cubic YNi4Cd (F-43m), (001)-plane biaxial strain: +0.5%
functional: GGA-PBEsol
mean atomic volume: 13.9 Å³ per atom

trigonal Pt2PdSe6 (P-31m), P-31m ordering, 33% unlike pairs
functional: r2SCAN+D3(BJ)
mass density: 8.748 g/cc
mean NN distance: 2.513 Å
cell length a: 6.479 Å
c-axis length: 10.13 Å

Pb4GeSTe4 (I4mm)
functional: PET-OMat-S (machine-learned potential)
mean atomic volume: 33.5 Å³ per atom

tetragonal MgLaAgGa2 (I-4m2)
functional: TPSS
mean atomic volume: 21.6 Å³ per atom

orthorhombic Fe5Pt6Pd (Cmmm)
functional: PBEsol+DMFT
highest long-lived on-site d-electron moment in the paramagnetic (PM) phase: 2.829 μ_B
largest equal-time local magnetic moment of any d shell: 2.981 μ_B

tetragonal Mg2AgAlSe4 (I-42m)
functional: GGA-PBEsol
static dielectric constant κ: 8.1

cubic lithium phosphate (Li3PO4) (P-43m)
functional: r2SCAN meta-GGA
mass density: 2.539 g/cc
mean NN distance: 1.696 Å
cell length a: 4.231 Å
average distance from the Li site to its 4 nearest neighbors: 1.946 Å
experimental value: Li3PO4 (orthorhombic): density = 2.41 g/cm³

YPd2Zn (P63/mmc)
functional: HSE06 hybrid DFT
theoretical band gap: 0.00 eV

tetragonal MoCo2Ni (I4/mmm)
functional: EAM (force field)
remark: doubtful: it relaxed to a cell whose proportions differ from the given one's by over 8%; without LO-TO splitting
highest Γ-point phonon frequency: 283 cm-1

monoclinic C2H8ClN (C2/m)
functional: PET-MAD-S 1.6+D3(BJ) (machine-learned potential)
enthalpy of formation: -0.35 eV atom⁻¹

rhombohedral Mg4Rh2NiAu (R-3m)
functional: mBEEF
density of electronic states g(E) within roughly 0.2 eV on either side of the Fermi level: 0.181 states/eV per atom

Zn2SiO4-V (Imma), -1.2% biaxial strain in the (100) plane
functional: HSE06 hybrid DFT
theoretical band gap: 4.27 eV
experimental value: unstrained Zn2SiO4 (willemite, R-3): band gap = 5.4 eV

orthorhombic dimanganese nitride (Mn2N) (Pnnm), (001)-plane biaxial strain: +2%
functional: MS0
magnetic moment: 1.63 μ_B/atom

rhombohedral MgGaSbS (R3m)
functional: PET-OMat-S (machine-learned potential)
enthalpy of formation: -0.67 eV atom⁻¹

trigonal PbRu2S6 (P-31m)
functional: r2SCAN-L
theoretical band gap: 0.00 eV

tetragonal TlHBr2 (I4/mcm), under +1.5% shear between [110] and [001]
functional: GLLB-SC
hole effective mass (harmonic mean over directions): 0.707 m0

tetragonal CrNi3 (I4/mmm)
functional: HSE06 hybrid DFT
theoretical band gap: 0.00 eV

orthorhombic Ba3SrAu2O (Cmme)
functional: GGA-PBEsol
enthalpy of formation: -1.14 eV atom⁻¹

CsRhS2 (R-3m)
functional: DSH
theoretical band gap: 2.40 eV

monoclinic NiMo2Si2 (C2/m), ε = +2% along [001], all other strain components zero
functional: r2SCAN meta-GGA
density of electronic states g(E) within roughly 0.2 eV on either side of the Fermi level: 0.452 states/eV per atom
energy relative to the unstrained structure: 5.810 meV per atom
uniaxial stress (tension positive): 7.120 GPa

triclinic C18H10Cl2O2Se2 (P-1), under 4 GPa pressure
functional: r2SCAN+rVV10
theoretical minimum vertical band gap: 1.075 eV

tetragonal V3Mo4 (I4/mmm), (110)-plane biaxial strain: +1.5%
functional: PET-OMAD-S (machine-learned potential)
mean atomic volume: 14.4 Å³ per atom

tetragonal Hf4NiSb (P4/mcc)
functional: SevenNet-0 (machine-learned potential)
mean atomic volume: 20.2 Å³ per atom

cubic Cr3Ge (Pm-3n), +0.5% axial strain in the [111] direction
functional: mBEEF
mean atomic volume: 11.4 Å³ per atom

hexagonal AuNiSn (P-62m)
functional: MS-PBEl
theoretical band gap: 0.00 eV

tetragonal scheelite bismuth vanadate
functional: GGA-PBEsol
mean atomic volume: 12.6 Å³ per atom
experimental value: BiVO4 (Pbcn): volume = 13.44 Å³/atom (diffraction)

V2Nb2O7 (C2/m), on the lattice of V2Ti2O7
functional: r2SCAN meta-GGA
magnetic moment: 0.42 μ_B/atom

Hg3WN4 (I-42m), +2% uniaxial strain along [001]
functional: MACE-MPA-0 (machine-learned potential)
energy relative to the unstrained structure: 1.027 meV per atom
uniaxial stress (tension positive): 0.992 GPa

rhombohedral RbIn2TiCl6 (R3), (0001)-plane biaxial strain: -1.5%
functional: r2SCAN meta-GGA
magnetic moment: 0.10 μ_B/atom

Fe5CoRh2 (I4/mmm), -2.25% biaxial strain in the (001) plane, other dimensions held
functional: rMS-RPBEl
density of electronic states g(E) within roughly 0.2 eV on either side of the Fermi level: 0.496 states/eV per atom
spin polarization near EF: -52.54 %
max. atomic spin moment ms: 2.986 μ_B

NaLiPb2Cl6 (R3), on the lattice of NaLiSn2Cl6
functional: MACE-MPA-0 (machine-learned potential)
Voigt–Reuss–Hill shear modulus: 7.06 GPa
polycrystalline Young's modulus (Hill): 18.42 GPa
elastic stiffness coefficient c11: 25.38 GPa
elastic stiffness coefficient c12: 13.43 GPa
elastic stiffness coefficient c13: 10.27 GPa
elastic stiffness coefficient c33: 23.13 GPa

CeCuCd (P-62m)
functional: HSE12s
density of electronic states g(E) within roughly 0.2 eV on either side of the Fermi level: 0.681 states/eV per atom
spin polarization near EF: 16.86 %
max. atomic spin moment ms: 1.063 μ_B